DFT results

compound; symmetry; system; experiment; functional; remark; result
orthorhombic Mg3InTe4; Cmmm; -; -; r²SCAN; -; density of states within about 0.2 eV of the Fermi level 0.176 states/eV per atom
tetragonal Cu9AuSn2; P4/mmm; on the lattice of Pd9AuSn2; -; GGA-PBEsol; -; "mean distance to the nearest neighbour 2.731 Å; mean distance from the Cu site to its 12 nearest neighbours 2.801 Å"
HgSiSe; P3m1; at 3 GPa; -; GGA-PBEsol; -; change in volume -5.469 %
Ruddlesden-Popper Ba4Zr3S10; I4/mmm; -; -; GW (G0W0@HSE06); -; theoretical band gap 1.44 eV
ZrS2; R-3m; -; -; rev-vdW-DF2; -; volume 23.0 Å³/atom
triclinic ordered Mg0.75Hg0.25TiN2; P1; -; -; GGA-PBEsol; -; formation energy -1.15 eV/atom
hexagonal Ni3InSn2; P6/mmm; -; -; r²SCAN; -; density of states within about 0.2 eV of the Fermi level 0.348 states/eV per atom
rhombohedral Mg3SnSe2Te2; R3m; -; -; GGA-PBEsol; doubtful: the gap is so narrow that the bands may be inverted; hole mass (harmonic mean over directions) 0.480 m_e
tetragonal Hf3GeO8; I-42m; -; -; r²SCAN; -; "shear modulus (Hill average) 52.81 GPa; Young's modulus (Hill average) 147.2 GPa; elastic constant C11 402.0 GPa; elastic constant C12 218.7 GPa; elastic constant C13 123.5 GPa"
tetragonal K2HgSiTe4; I-42m; -0.75% uniaxial strain along [001]; -; PBE0; -; volume 33.7 Å³/atom
ZrAgGe; I4/mmm; on the lattice of ZrCuGe; -; SCAN; -; density of states within about 0.2 eV of the Fermi level 0.244 states/eV per atom
orthorhombic Zr3Pd4Si4; Immm; -; -; MACE-MPA-0 (machine-learned potential); -; volume 16.3 Å³/atom
orthorhombic AsBi3Se2Te4; Imm2; -; -; GGA-PBEsol; -; volume 28.9 Å³/atom
Ti5Al11; P4mm; -; -; r²SCAN; -; density of states within about 0.4 eV of the Fermi level 0.436 states/eV per atom
tetragonal zinc telluride; P42/mnm; -; ZnTe (F-43m): volume 28.22 Å³/atom (diffraction); HSE; -; volume 30.5 Å³/atom
In3AlP4; R-3m; at 6 GPa; -; BEEF-vdW; -; volume 18.8 Å³/atom
monoclinic PtPd3P; C2/m; +2% biaxial strain in the (001) plane; -; optB86b-vdW; -; "density of states within about 0.2 eV of the Fermi level 0.462 states/eV per atom; energy relative to the unstrained cell 11.73 meV/atom; mean in-plane stress, positive in tension 6.014 GPa"
RbFeO6I; P312; at 10 GPa; -; r²SCAN; -; largest spin moment on one atom 1.770 μB
trigonal Hf2SnS4Se2; P3m1; +1.5% biaxial strain in the (0001) plane; -; SevenNet-l3i5+D3(BJ) (machine-learned potential); -; "energy relative to the unstrained cell 4.534 meV/atom; mean in-plane stress, positive in tension 2.062 GPa"
tetragonal Co2ZrSi2; I4/mmm; +3% biaxial strain in the (100) plane; -; LDA; -; theoretical band gap 0.00 eV
LaFCl2; R3m; at 4 GPa; -; MACE-MPA-0+D3(BJ) (machine-learned potential); -; volume 21.0 Å³/atom
tetragonal lithium aluminum disulfide; I-42d; -; -; GGA-PBEsol; -; formation energy -1.28 eV/atom
tetragonal ordered PbSn0.5Si0.5P2; I-4; -; -; GGA-PBEsol; -; formation energy 0.07 eV/atom
triclinic C8H7ClO2Ru; P-1; +1% biaxial strain in the (001) plane; -; r2SCAN+D3(BJ); -; longest distance from Ru to its first shell of neighbours 1.861 Å